Computed values

L11 CoPt (R-3m) by DFT-PBEsol => ΔHf -0.02 eV/atom; vs experiment: CoPt (P4/mmm): formation enthalpy -26.8 kJ/mol (ordered)
RbBa2PCl2 (P-6m2), on the lattice of CsBa2PCl2 by DFT-PBE => mean distance to the closest neighbouring atom 3.311 Å, average Rb-site bond length (6 nearest neighbors) 3.410 Å
beta-N4Sn3 by SevenNet-l3i5 (machine-learned potential) => bulk modulus B 105 GPa; vs experiment: N4Sn3 (Fd-3m): bulk modulus 158 GPa (powder, high-pressure X-ray diffraction in argon)
Ag3Co3Fe2 (Pmmm) by DFT-PBE => magnetic moment per atom 1.34 μB per atom
C4SiTi6V (P-6m2) by DFT-PBEsol => average DOS within approximately ±0.4 eV of the Fermi level 0.518 states/eV per atom, spin polarisation near the Fermi level 4.17 %, largest atomic spin magnetic moment 0.528 Bohr magnetons
ordered Al0.75In0.25N (I4/mmm), +2.4% uniaxial strain along [001] by DFT-r2SCAN => elastic strain energy 5.048 meV per atom, applied uniaxial stress (σ > 0 for tension) 6.998 GPa
P4STi2 (P-6m2) by PET-MAD-S 1.6 (machine-learned potential) => frequency of the lowest Γ-point optical mode (negative values denote imaginary frequencies) -309.0 cm⁻¹
ScTaSb2Cl2 (P2/m), at 6 GPa by DFT-PBE => average DOS within approximately ±0.2 eV of the Fermi level 0.491 states/eV per atom
ordered In0.75Al0.25N (C2/m), +2% uniaxial strain along [010] by HSE06@PBE => computed direct band gap 1.481 eV
ordered AlSe0.75S0.25 (P3m1), +0.8% biaxial strain in the (0001) plane by PBE+D3(BJ) => elastic strain energy 1.043 meV per atom, average in-plane normal stress (+ tensile, − compressive) 0.919 GPa
Co3Ga2Mn3N2 (Pmmm), -3% biaxial strain in the (100) plane by DFT-PBEsol => longest Co–X distance (X = first-shell neighbor) 1.803 Å, lattice strain Δd/d0 of the (100) planes 1.836 %
AlAsBrCu (I2_12_12_1) by DFT-PBE => computed direct band gap 1.193 eV